Simulation summary

Calculations on a Sn_{Zr} center (site 1 of 2) in N6NbTi3Zr2 (P3m1, no. 156) (substitution level 1/8) with DFT-HSE06 yield a DOS within ~0.4 eV of EF of 0.295 states/eV per atom.
With MVS, we obtain for the (110) facet of C3Ta2W (I4/mmm, no. 139) (film 8.8 angstroms in thickness) a work function φ of 3.62 eV.
Calculations on C7Hf2Nb2Ta3 (R-3m, no. 166) with SevenNet-0 (machine-learned potential) yield a C44 of 179.4 GPa and a Poisson's ratio νH in the Hill approximation of 0.299.
Calculations on B3 magnesium telluride with PBEsol0 yield a theoretical largest eigenvalue gap in the neighborhood of the Fermi level of 3.964 eV and a theoretical ε(lowest unoccupied) − ε(highest occupied) of 3.964 eV. Experimentally, it has a band gap of 3.6 eV.
With DFT-r2SCAN, we obtain for Ag substituting for Zn in Ru2ZnAl3 (P4/mmm) (1 in 4) a substitution energy E_sub of 0.29 eV.
Calculations on the (100) surface of CaAuCuGe2 (I-4m2) (10.6 Å film) with HSE03 yield a work function φ of 4.14 eV.
With DFT-HSE06, we obtain for Ga2Al3InN6 (P1) a median energy of optical excitations of 9.071 eV.
Calculations on the (001) facet of stishovite (silicon(IV) oxide) (film 9.4 angstroms in thickness) with MVS yield a VBM depth below vacuum of 7.09 eV. When SiO2 (amorphous) is measured, the ionisation energy is 9.4 eV.
Calculations on a sheet of Hf2VSnS8 (P2/m) (2 layers) with PBEsol+DMFT yield a largest local d moment surviving at long times in the paramagnet of 1.073 μB, a largest unscreened (instantaneous) d-shell local moment of 1.854 μB and a quasiparticle mass enhancement of 2.739.
Calculations on TiFeCuAl (F-43m) with EAM (force field) yield a longitudinal wave speed cL in a polycrystal of 4.769 km s⁻¹, a shear sound speed (polycrystalline) of 2.219 km s⁻¹ and a Debye temperature derived from elastic moduli of 307.8 K.
With BEEF-vdW, we obtain for a Bi_{i}⁰ center in Bi3SbSn3 (P-1, no. 2) (28-site supercell, all Δμ = 0 relative to the elemental phases) (remark: doubtful: it includes the strain energy of another functional's geometry) a ΔEf of 1.76 eV.
Calculations on Al2Ga2NP3 (R3m, no. 160) with TPSSh yield a theoretical largest eigenvalue gap in the neighborhood of the Fermi level of 0.668 eV and a theoretical ε(lowest unoccupied) − ε(highest occupied) of 0.668 eV.
Calculations on the (100) facet of IrSSb (Pca21, no. 29) (film 12.1 angstroms in thickness) with DFT-PBEsol yield a theoretical direct band gap of 0.378 eV.
Calculations on Pt5Cu7 (P3m1) with DFT-r2SCAN yield a formation energy per atom of -0.11 eV per atom.
Calculations on the (110) surface of Mn2AlSi (P4/mmm) (8.1 Å film) with HISS (remark: doubtful) yield a work function φ of 4.52 eV.
With optB88-vdW, we obtain for a Sn_{Ge}⁰ center (site 8 of 8) in Ge4SiSn (Cm, no. 8) (36-site supercell, all Δμ = 0 relative to the elemental phases) (remark: doubtful: it includes the strain energy of another functional's geometry) a ΔEf of 0.35 eV.